PBEsol run on γ''-FeN finished: bulk modulus = 299 GPa [observed: FeN (P63/mmc): bulk modulus 198 GPa (synchrotron powder XRD in a diamond anvil cell)]
r2SCAN+U run on Al2Nb6O11 (P-3m1), no spin finished: volume = 12 Å³/atom
HSE06 run on Y2Ti2O7 (P2_1) finished: theoretical band gap = 4.7 eV
the RPA on the volume (on r2SCAN's orbitals) run on ordered Na0.75Li0.25FeO3 (R3) finished: volume by the RPA = 10.62 Å³ per atom
r²SCAN run on TiIrCu2 (P4/nmm) finished: volume = 13 Å³/atom
r2SCAN+rVV10 run on AgSiTe2 (P2_1/c), no spin finished: volume = 30 Å³/atom
r²SCAN run on θ-Al2O3 (C2/m) finished: theoretical band gap = 5.5 eV [observed: band gap 7.4 eV (θ)]
r²SCAN run on Ag2MgHfO4 (Pnnm) finished: density = 7.39 g/cm³, energy above competing phases = 8 meV/atom, cohesive energy = 5.36 eV/atom
r²SCAN run on GeI2 (Fd-3m) finished: theoretical band gap = 2.5 eV [observed: GeI2 (P-3m1): band gap 2.59 eV (optical measurement)]
r²SCAN run on Mo3Si4N9 (P-6m2) finished: formation energy = -1.0 eV/atom
r²SCAN run on SrYAlTiO6 (P2_1) finished: density = 5.22 g/cm³, energy above competing phases = 26 meV/atom, cohesive energy = 6.64 eV/atom
r2SCAN+rVV10 run on NdTiTe3 (Pnma), no spin finished: density = 6.98 g/cm³, states at Fermi level = 0.843 per eV per atom
r²SCAN run on Ba2Sr2MnFeWSbO12 (P4_2) finished: largest altermagnetic splitting = 0.57 eV, mean altermagnetic splitting = 0.163 eV, lead of the best altermagnetic order over the best other = 10.1 meV per magnetic atom
derived from DFT (r2SCAN) run on K5Ti2F13 (Cm) finished: band gap of the r2SCAN run from which G0W0 starts = 3.31 eV
r²SCAN run on HfZr3C2 (P-6m2) finished: theoretical band gap = 0.0 eV
HSE06 run on Mg4BeSi5F30 (R-3) finished: theoretical band gap = 10.4 eV
HSE06 run on LiInSnP2S (Pca21) finished: theoretical least direct gap = 2.20 eV
r2SCAN+U run on Sr2CrTiO6 (P4/mmm) finished: largest atomic moment = 1.64 μB, magnetisation = 0.00 T, lead of parallel spins over the best other order = -14 meV per magnetic atom
r2SCAN+rVV10 run on CaBi2TeSe3 (R3m) finished: formation energy = -0.9 eV/atom
r²SCAN run on ordered Cs2SbI0.5BrCl4.5(2 1 3) slab (I-4m2) finished: surface energy = 0.1 J/m2
r2SCAN+DMFT at 600 K with a fixed double counting run on MgCoRh2 (Fm-3m), double counting: fixed, bands: r2scan, kelvin: 600 finished: magnetic ions' share of the states at the poorer edge of the gap by DMFT, taken as 0 if there is no gap or a wide band sets it = 0.00 %
r2SCAN+rVV10 run on CoTiW2S6 (Cmcm) finished: formation energy = -1.0 eV/atom
r²SCAN run on MgSnP2 (Pca2_1) finished: theoretical band gap = 1.8 eV
r²SCAN run on Mn4Al3Si5 (C2) finished: bulk modulus = 152 GPa